O3-KCrS2, (0001)-plane biaxial strain: -3.6% by DFT-r2SCAN -> V/N 19 Å3/atom; vs observed: unstrained KCrS2 (R-3m): volume 19.99 Å³/atom (diffraction)
tetragonal Sr2ZrTiO6 (P4/mmm, #123) by DFT-HSE06 -> calculated Eg (direct) 4.008 eV
trigonal NaLi2Mn6O12 (P-3, #147) by PBE+U -> V/N 10 Å3/atom
hexagonal TaNb6N7 (P-6m2, #187), (0001)-plane biaxial strain: +1.2% by DFT-PBE -> (0001) out-of-plane strain -0.394 %
tetragonal EuRu8Zn3 (I4_1/amd, #141) by PBE+U -> net magnetic moment μ 0.6 μB/atom
trigonal SnGe5 (P3m1, #156) by GFN1-xTB (tight binding) -> V/N 26 Å3/atom
orthorhombic TlGaSeTe (Amm2, #38) by DFT-PBE -> V/N 30 Å3/atom
rhombohedral AlGa4As5 (R3m, #160) by GFN1-xTB (tight binding) -> K0 57 GPa
trigonal Zn2SeTe (P3m1, #156) by HSEsol -> calculated band gap 1.3 eV; vs observed: ZnSe0.5Te0.5 (alloy, F-43m): band gap 2.12 eV
orthorhombic Na4Mg2SeS3 (Fmm2, #42), uniaxially strained by +4.5% along [010] by DFT-PBEsol -> V/N 26 Å3/atom
hexagonal CoAg (P-6m2, #187), uniaxially strained by -2.4% along [1-100] by DFT-PBE -> net magnetic moment μ 0.9 μB/atom
β-AgBiSe2, +3.6% axial strain along [11-20] at fixed cross-section by WC -> calculated band gap 0.0 eV; vs observed: unstrained AgBiSe2 (P-3m1): band gap 0.6 eV (at an unstated temperature)
corundum V2O3 (R-3c, #167) by RPBE (remark: doubtful) -> average DOS within approximately ±0.2 eV of the Fermi level 0.261 states/eV per atom, spin polarization ratio near the Fermi energy 34.37 %
Sr2Hg2CTe (P-6) by SCAN -> average DOS within approximately ±0.4 eV of the Fermi level 0.240 states/eV per atom
orthorhombic HfZr3O8 (Amm2, #38), -3% biaxial strain parallel to (001), zero out-of-plane strain by DFT-PBE -> electron effective mass m* 0.88 m0
CdHgAsCl (P3m1), at 0.5 GPa by PBE+D3 -> average DOS within approximately ±0.2 eV of the Fermi level 0.160 states/eV per atom
orthorhombic CuCoNi2Al4 (Pmmm, #47), uniaxially strained by -2% along [010] by PET-OMat-S (machine-learned potential) -> V/N 12 Å3/atom
tetragonal Ba2FeNbO6 (P4/mmm, #123), +3% axial strain along [100] at fixed cross-section by DFT-PBEsol (remark: not the ground state) -> average DOS within approximately ±0.2 eV of the Fermi level 0.264 states/eV per atom, spin polarization ratio near the Fermi energy -42.65 %, largest atomic spin magnetic moment 3.438 μB, strain-induced change in total energy 9.492 meV atom⁻¹, uniaxial stress (tension positive) 7.839 GPa
cubic BaSrTi2O6 (Fm-3m, #225) by DFT-PBEsol (remark: doubtful) -> reciprocal of the direction-averaged inverse hole effective mass 1.114 m0
trigonal ScIn2GaN4 (P3m1, #156), at a pressure of 7.5 GPa by rSCAN -> calculated band gap 1.3 eV
orthorhombic HfZrTi2O8 (Cmm2, #35), uniaxially strained by +1% along [100] by DFT-r2SCAN -> lowest optical phonon frequency at Γ (imaginary shown as negative) -76.63 cm^-1
NbO2 (I41/amd), at 3 GPa by PET-OMat-S (machine-learned potential) -> V/N 12 Å3/atom; vs observed: NbO2 (I41/a) at ambient pressure: volume 11.59 Å³/atom (diffraction)
trigonal Ga3AsSb2 (P3m1, #156) by revPBE -> E_f -0.2 eV/atom
tetragonal CdZn4S5 (I-4m2, #119) by PBE+D3 (remark: doubtful: it includes the strain energy of another functional's geometry) -> E_f -0.9 eV/atom
orthorhombic Ti3Al5 (Pmmm, #47), +3% biaxial strain parallel to (010), zero out-of-plane strain by DFT-PBEsol -> mean nearest-neighbour distance 2.806 Å, min. Al–1NN distance 2.789 Å, maximum first-shell bond length around aluminum 2.975 Å
LiBaB3S6 (Cc), +1% biaxial strain in the (001) plane by DFT-PBE -> strain-induced change in total energy 0.611 meV atom⁻¹, average of the two in-plane principal stresses (tension taken as positive) 0.423 GPa
TiO2-II, +3% biaxial strain parallel to (010), zero out-of-plane strain by GFN1-xTB (tight binding) (remark: doubtful) -> electron effective mass m* 3.60 m0; vs observed: unstrained TiO2 (anatase, I41/amd): electron mass 1 m_e (approximate)
rhombohedral CdZnSe2 (R3m, #160) by optB88-vdW -> calculated Eg (direct) 0.594 eV; vs observed: CdZnSe2 (alloy, F-43m): band gap 2.1 eV (experimental value quoted from Adachi's 2009 compilation)
cubic HfC (Fm-3m, #225), at the lattice parameters of TaC by PBE+SOC -> average DOS within approximately ±0.2 eV of the Fermi level 0.121 states/eV per atom
Co2Pt2PdNi (C2/m), -0.5% biaxial strain in the (001) plane by WC -> average DOS within approximately ±0.2 eV of the Fermi level 1.094 states/eV per atom, spin polarization ratio near the Fermi energy -58.03 %, largest atomic spin magnetic moment 1.961 μB
rock-salt SnP (Fm-3m), -3% uniaxial strain along [001] by DFT-PBEsol -> density 6.048 g/cc, mean nearest-neighbour distance 2.675 Å, min. Sn–1NN distance 2.675 Å, maximum first-shell bond length around tin 2.771 Å, average transverse strain 0.480 %; vs observed: SnP (NaCl type, Fm-3m): density 5.86 g/cm³ (high-pressure phase quenched to ambient, powder X-ray diffraction)
B2 PdMn (Pm-3m) by MACE-MPA-0 (machine-learned potential) (remark: not the ground state) -> K0 147 GPa